DFT results

Q: What does MACE-MPA-0 (machine-learned potential) give for ScCu2InO4 [P-3m1] (-1% biaxial strain in the (0001) plane)?
A: The volume is 14 Å³/atom.

Task: estimate the GGA-PBE result for HfVCN [P4/mmm].
Answer: volume 11 Å³/atom

Q: What does PBE+D3(BJ) give for MoW₃S₃Se₅ [P3m1] (-3.6% equibiaxial strain in (0001))?
A: The calculated band gap is 0.6 eV.

Q: What does GGA-PBE give for Ag2PdSn [Pm] (+1.6% uniaxial strain along [100])?
A: The volume is 18 Å³/atom.

Task: estimate the HSE result for ordered Si₀.₅Ge₂.₅P₄ [Pm] (at a pressure of 3 GPa).
Answer: calculated smallest direct gap 0.448 eV

Task: estimate the GW (G₀W₀@PBEsol) result for InAlP2 [P3m1].
Answer: calculated smallest direct gap 2.271 eV
In the lab, Al0.5In0.5P (alloy, F-43m) shows a smallest direct gap of 2.69 eV (film, 5 K).

Q: What does GGA-PBE give for a 2D sheet of BiSbI₆?
A: The mean electron effective mass is 0.51 m_e.

Task: estimate the GW (G₀W₀@PBE) result for Y2ScInN4 [P2/m].
Answer: calculated band gap 1.5 eV

Task: estimate the GGA-PBE result for In₂Mn₃Re₃C₂ [P4̄m2] (-3% equibiaxial strain in (001)) (remark: not the ground state).
Answer: density of states within about 0.2 eV of the Fermi level 0.791 states/eV per atom, spin polarisation near the Fermi level -5.10 % and largest spin moment on one atom 2.026 μB

Task: estimate the PBEsol0 result for MoWS₃Se [P3m1] (+1.6% equibiaxial strain in (0001)).
Answer: calculated band gap 1.5 eV

Task: estimate the MACE-MPA-0 (machine-learned potential) result for TaMg₇ [Fm3̄m] (uniaxially strained by +3% along [001]).
Answer: volume 21 Å³/atom

Q: What does GGA-PBEsol give for wurtzite SnC?
A: The volume is 16 Å³/atom.

Q: What does SevenNet-l3i5+D3(BJ) (machine-learned potential) give for zinc-blende AlP [F4̄3m]?
A: The volume is 20 Å³/atom.

Q: What does GGA-PBE give for In₃Ga₃N₄As₂ [Cm]?
A: The mean distance from the In site to its first shell of neighbours is 2.243 Å.

Task: estimate the PBE+D3 result for a 2D sheet of BiTeCl (uniaxial Δa/a0 = -0.8%, with a the shortest lattice vector) (remark: without LO-TO splitting).
Answer: highest zone-center phonon frequency 190 cm-1

Task: estimate the optB88-vdW result for Sc3Al2BN6 [Cm].
Answer: mean electron effective mass 0.88 m_e